Simulation summary

DFT (PBEsol) run on Cu2GeSSe2 (Imm2) finished: cell length a = 3.907 Å, b lattice parameter = 11.51 Å, lattice parameter c = 5.354 Å, calculated density = 5.376 g/cm^3, mean nearest-neighbour (NN) spacing = 2.304 Å, shortest interatomic contact = 2.236 Å
r2SCAN meta-GGA run on TaNi (P63/mmc), Pd substituting for Ni, 1 in 18 finished: cell length a = 4.956 Å, lattice parameter c = 8.005 Å, avg. dopant–NN distance (12 neighbors) = 2.725 Å, relative change in volume per atom = 0.975 %
HSE06 hybrid DFT run on disodium peroxide (Cmce, no. 64) finished: cell length a = 5.985 Å, b lattice parameter = 6.140 Å, lattice parameter c = 5.632 Å, calculated density = 2.503 g/cm^3, mean nearest-neighbour (NN) spacing = 1.915 Å, shortest interatomic contact = 1.491 Å; vs expt.: NaO (hexagonal, P-62m): density = 2.6 g/cm³
r2SCAN meta-GGA run on GaIn2Sb3 (Cm, no. 8) finished: cell length a = 7.860 Å, b lattice parameter = 13.60 Å, lattice parameter c = 4.535 Å
r2SCAN meta-GGA run on cubic antiperovskite Ba3OSn finished: cell length a = 5.468 Å; vs expt.: a = 5.448 Å (diffraction)
r2SCAN meta-GGA run on AsIn2P (I212121, no. 24), cadmium at the indium position (Cd_{In}) (site 2 of 3), 1 in every 16 substituted finished: cell length a = 5.987 Å, b lattice parameter = 5.987 Å, lattice parameter c = 24.13 Å, avg. dopant–NN distance (4 neighbors) = 2.598 Å, relative change in volume per atom = -0.159 %
r2SCAN meta-GGA run on Cu2SSe2Si (Cmc21, no. 36) finished: cell length a = 11.43 Å, b lattice parameter = 6.578 Å, lattice parameter c = 6.223 Å
r²SCAN+rVV10 run on AuF6Fe (P-1, no. 2) finished: cell length a = 4.887 Å, b lattice parameter = 4.838 Å, lattice parameter c = 5.430 Å, calculated density = 5.871 g/cm^3, mean nearest-neighbour (NN) spacing = 1.904 Å, avg. distance from Fe to its 2 NNs = 1.809 Å
r2SCAN meta-GGA run on copper (C2/m, no. 12), palladium substitutional (Pd_{Cu}) (site 1 of 2), 1 in every 27 substituted finished: cell length a = 4.390 Å, b lattice parameter = 2.536 Å, lattice parameter c = 6.423 Å, avg. dopant–NN distance (12 neighbors) = 2.572 Å, relative change in volume per atom = 1.386 %
r2SCAN meta-GGA run on MnFeSi (P3m1) (remark: not the ground state; doubtful) finished: cell length a = 3.912 Å, lattice parameter c = 4.824 Å
r²SCAN+D3(BJ) run on Ta2Te6W (C2/m, no. 12) finished: cell length a = 14.91 Å, b lattice parameter = 3.657 Å, lattice parameter c = 9.469 Å, calculated density = 9.179 g/cm^3, mean nearest-neighbour (NN) spacing = 2.719 Å, conventional unit cell angle β = 113.2 deg
r2SCAN meta-GGA run on Zr2Co2Al (Immm) finished: cell length a = 4.028 Å, b lattice parameter = 5.231 Å, lattice parameter c = 7.518 Å
r2SCAN meta-GGA run on As2AuCuK4 (C2/m, no. 12), strontium at the potassium position (Sr_{K}), 1 in every 16 substituted finished: cell length a = 7.654 Å, b lattice parameter = 9.929 Å, lattice parameter c = 5.942 Å, avg. dopant–NN distance (15 neighbors) = 3.663 Å, relative change in volume per atom = -0.761 %
r2SCAN meta-GGA run on C4Zr5 (R-3m, no. 166) finished: cell length a = 3.347 Å, lattice parameter c = 40.50 Å, calculated density = 6.391 g/cm^3, mean nearest-neighbour (NN) spacing = 2.292 Å, shortest interatomic contact = 2.251 Å
r2SCAN meta-GGA run on Co3SiTi2 (P63/mmc, no. 194), hafnium at the titanium position (Hf_{Ti}), 1 in every 12 substituted finished: cell length a = 4.801 Å, lattice parameter c = 7.313 Å, avg. dopant–NN distance (16 neighbors) = 2.812 Å, relative change in volume per atom = 0.949 %
r2SCAN meta-GGA run on IrPd3Ge2Si2 (Pm), Cu substituting for Ge (site 1 of 2), 1 in 8 finished: cell length a = 5.614 Å, b lattice parameter = 3.421 Å, lattice parameter c = 6.311 Å, avg. dopant–NN distance (8 neighbors) = 2.590 Å, relative change in volume per atom = -0.913 %
DFT (PBEsol) run on AsCuPdSbSr (Cmme, no. 67) finished: cell length a = 6.365 Å, b lattice parameter = 6.374 Å, lattice parameter c = 10.10 Å
DFT (PBEsol) run on FeGeMn (Pnma, no. 62) finished: cell length a = 6.376 Å, b lattice parameter = 3.181 Å, lattice parameter c = 7.495 Å
r2SCAN meta-GGA run on PtS4Se2Ta2, isolated sheet finished: cell length a = 3.329 Å, b lattice parameter = 18.53 Å, vertical distance between the top and bottom atoms = 3.504 Å
r2SCAN meta-GGA run on CoAuCuSn3 (P-3m1) finished: cell length a = 4.088 Å, lattice parameter c = 15.85 Å, calculated density = 9.781 g/cm^3, mean nearest-neighbour (NN) spacing = 2.597 Å, shortest interatomic contact = 2.485 Å
r2SCAN meta-GGA run on HfSTe, tin at the hafnium position (Sn_{Hf}) (12-fold site) in a sheet, 1 in every 12 substituted finished: cell length a = 3.789 Å, b lattice parameter = 6.641 Å, vertical distance between the top and bottom atoms = 3.772 Å, avg. dopant–NN distance (2 neighbors) = 2.693 Å, change in the in-plane area per atom = 1.216 %
r2SCAN meta-GGA run on AsGa2In4P5 (Cm, no. 8), sulfur at the phosphorus position (S_{P}) (site 2 of 5), 1 in every 15 substituted finished: cell length a = 13.50 Å, b lattice parameter = 4.133 Å, lattice parameter c = 11.56 Å, avg. dopant–NN distance (4 neighbors) = 2.588 Å, relative change in volume per atom = 0.579 %
r2SCAN meta-GGA run on Al3GaIn2Sb6 (P1, no. 1) finished: cell length a = 6.290 Å, b lattice parameter = 7.698 Å, lattice parameter c = 8.902 Å
DFT (PBEsol) run on FeCoNi3 (P3m1), Ga substituting for Ni (site 6 of 6), 5.56% Ga finished: cell length a = 2.462 Å, lattice parameter c = 20.18 Å, avg. dopant–NN distance (12 neighbors) = 2.488 Å, relative change in volume per atom = 0.570 %